Computed values

triclinic Ca4Fe9O17 [P1] by r²SCAN+U → shear modulus 58 GPa, Young's modulus 153 GPa
Ba2HBr2F [P4/nmm] by r2SCAN → net moment 0.0 μB/atom
cubic CrGa4(211) slab [Im-3m], nonmagnetic calculation by r2SCAN → surface energy 1.6 J/m2
six-layer hexagonal BaO3Ru by r2SCAN → volume 13 Å³/atom; vs observed: BaO3Ru (R-3m): volume 13.78 Å³/atom (diffraction)
orthorhombic CuInSSe [I212121] by HSE06 → computed band gap 1.1 eV; vs observed: CuInSSe (alloy, I-42d): band gap 1.2 eV
trigonal CuGa2Sc3 [P-3m1] by r2SCAN → net moment 0.0 μB/atom
cubic AsB by PBEsol → volume 14 Å³/atom; vs observed: volume 13.63 Å³/atom (diffraction)
La7Mo7O30 [R-3] by r²SCAN+U → bulk modulus 115 GPa
β-ITe by r²SCAN+rVV10 → energy of formation -0.1 eV/atom; vs observed: ITe (α, P-1): formation enthalpy -7.95 kJ/mol (298.15 K, vapour pressure)
orthorhombic K2PtTe2 [Immm] by r2SCAN → net moment 0.0 μB/atom
tetragonal CaNi4P3 [P4/mmm] by r2SCAN → net moment 0.0 μB/atom
ZrGeTe4 [Cmc21] by HSE06 → computed least direct gap 0.86 eV, computed band gap with spin-orbit coupling 0.64 eV; vs observed: optical gap 0.5 eV (roughly, an indirect gap, at room temperature, from a Tauc plot, on bulk flakes)
tetragonal GeO4Zr [I41/a] by HSE06 → Young's modulus in HSE06 260 GPa, shear modulus 99 GPa, bulk modulus 231 GPa, shear modulus of the softest plane and direction 79.7 GPa, minimum thermal conductivity 1.847 W/(m K); vs observed: bulk modulus 238 GPa
beta-CdP2 [P43212] by r2SCAN → energy of formation -0.2 eV/atom
o-B3Ni4 by r2SCAN → computed band gap 0.0 eV
monoclinic HfS5SeZr [Pm] by r²SCAN+rVV10 → density 4.96 g/cm³, energy above competing phases 10 meV/atom, cohesive energy 5.23 eV/atom
orthorhombic GeLuRu [Pnma] by r²SCAN+rVV10 → density 10.96 g/cm³, energy above competing phases 39 meV/atom, cohesive energy 5.89 eV/atom, states at Fermi level 0.77 per eV per atom
rhombohedral Ga2LiO8V3 [R-3m] by the RPA on the spins' coupling (on r²SCAN+U's orbitals) → lead of parallel spins by the RPA -73 meV per magnetic atom
tetragonal Ba2O4Ti [I4/mmm] by r2SCAN → density 5.99 g/cm³, energy above competing phases 15 meV/atom, cohesive energy 6.15 eV/atom; vs observed: Ba2O4Ti (P21/c): density 5.3 g/cm³ (pycnometric)
L21 GaNi2Ta(211) slab, nonmagnetic calculation by r2SCAN → work function 4.4 eV
paraelectric Al2BaO4 by DD-RSH-CAM with spin-orbit coupling → computed band gap 7.8 eV; vs observed: Al2BaO4 (P63): optical gap 6.5 eV (roughly, at 10 K, by ultraviolet excitation spectroscopy, on a powder)
monoclinic Ca2Ge2Ni [C2/m] by r2SCAN → bulk modulus 63 GPa
tetragonal H2OSr [P4/nmm] by AFQMC on cohesion (with the RPA's size correction) → cohesive energy by AFQMC 3.78 eV per atom, share of the cohesive energy that comes from correlation 31 %
monoclinic Al2GaN3(313) slab [Cm] by r2SCAN → surface energy 2.3 J/m2
Cs2Hg3I8 [Cm], gap: HSE06, wavelength: 589, thickness: 500 by an independent-particle absorption spectrum (r²SCAN, shifted to HSE06's gap) → computed height of the onset of absorption above the band gap 0.05 eV, refractive index at 589 nm 2.16, birefringence at 589 nm 0.127
SrV4O10 [P-1] by r²SCAN+U → bulk modulus 100 GPa
triclinic Ta3Ti2W(10-3) slab [P-1] by r2SCAN → surface energy 2.5 J/m2
orthorhombic O4TiV2 [Imma] by r²SCAN+U → energy of formation -2.6 eV/atom
orthorhombic Mg2P2Zn [Ibca] by r2SCAN → density 2.87 g/cm³, energy above competing phases 32 meV/atom, cohesive energy 2.96 eV/atom
zinc-blende GaP(311) slab [F-43m] by r2SCAN (remark: may be polar) → surface energy 1.1 J/m2; vs observed: GaP (F-43m): surface energy 2 J/m² (single crystal, (111) face, indentation bend fracture)
K2P2S6 [Immm] by diffusion Monte Carlo on cohesion (with LDA's fixed nodes, against r²SCAN) → correction by diffusion Monte Carlo to the cohesive energy -0.03 eV per atom
Ag2HgGeTe4 [I-4] by r²SCAN+rVV10 → shear modulus 14 GPa, Young's modulus 37 GPa